DFT results

According to MS2, As1 Au1 Se1 (Cm, No. 8) has a density of states within about 0.2 eV of the Fermi level of 0.297 states/eV per atom.

According to r2SCAN+SOC, As1 P1 Ta2 (Pmc2₁, No. 26) (using the Mo₂AsP cell parameters) has a density of states within about 0.2 eV of the Fermi level of 0.260 states/eV per atom.

At the rVV10 level, gray arsenic (R-3m, No. 166) (uniaxially strained by -1% along [11-20]) shows a density of states within about 0.2 eV of the Fermi level of 0.117 states/eV per atom, an energy relative to the unstrained cell of 0.540 meV/atom and a uniaxial stress, positive in tension of -0.730 GPa.

Measurements on TiCo2Al (Fm-3m) find an ordered moment of 0.35 μB (for Co). At the r2SCAN level, L21 TiCo₂Al shows a density of states within about 0.2 eV of the Fermi level of 0.294 states/eV per atom, a mean Fermi velocity of 4.328 10⁵ m/s, a spin polarisation near the Fermi level of 98.97 % and a largest spin moment on one atom of 0.818 μB.

According to LDA, MnIr2 (Cmmm) (+3.6% uniaxial strain along [010]) has a density of states within about 0.2 eV of the Fermi level of 1.067 states/eV per atom, a spin polarisation near the Fermi level of 0.65 % and a largest spin moment on one atom of 1.373 μB.

According to rVV10, Cd1 I4 Nb1 (C2/m, No. 12) has a density of states within about 0.2 eV of the Fermi level of 0.745 states/eV per atom.

At the LDA level, Bi1 Ni6 V1 (P4/mmm, No. 123) (remark: doubtful: the average over energy may be far from the value at the Fermi level itself, and can even change the other way) shows a density of states within about 0.2 eV of the Fermi level of 0.823 states/eV per atom.

At the r2SCAN level, Al1 V1 (Cmmm, No. 65) shows a density of states within about 0.2 eV of the Fermi level of 0.545 states/eV per atom and a mean Fermi velocity of 3.950 10⁵ m/s.

At the HSE06 level, Ba1 Cu1 In1 Sn1 (R3m, No. 160) (using the BaPdInSn cell parameters) shows a density of states within about 0.2 eV of the Fermi level of 0.400 states/eV per atom and a mean Fermi velocity of 4.047 10⁵ m/s.

At the LDA level, Co₂Si (dicobalt silicide) (Fm-3m, No. 225) (-1% equibiaxial strain in (001)) shows a density of states within about 0.2 eV of the Fermi level of 1.463 states/eV per atom, a mean Fermi velocity of 2.985 10⁵ m/s, a spin polarisation near the Fermi level of -20.94 %, a largest spin moment on one atom of 0.168 μB, an energy relative to the unstrained cell of 2.258 meV/atom and a mean in-plane stress, positive in tension of -3.130 GPa.

According to optB88-vdW, Sn4Pb (I4/m) (remark: doubtful) has a density of states within about 0.2 eV of the Fermi level of 0.534 states/eV per atom.

At the HSE06 level, La2 Sr1 (I4/mmm, No. 139) shows a density of states within about 0.2 eV of the Fermi level of 0.980 states/eV per atom and a mean Fermi velocity of 2.913 10⁵ m/s.

According to OFR2, SrCuSi (P-6m2) (on the lattice of SrGaSi) has a density of states within about 0.2 eV of the Fermi level of 0.610 states/eV per atom and a mean Fermi velocity of 4.825 10⁵ m/s.

At the LDA (VWN) level, MoFe3Si2 (P4/mmm) (+0.8% uniaxial strain along [001]) shows a density of states within about 0.2 eV of the Fermi level of 0.611 states/eV per atom.

According to HSE06, Ir5 Sr1 (P6/mmm, No. 191) has a density of states within about 0.2 eV of the Fermi level of 0.979 states/eV per atom.

According to TM, Mo1 N4 Ta2 W1 (Pmm2, No. 25) has a density of states within about 0.2 eV of the Fermi level of 0.400 states/eV per atom.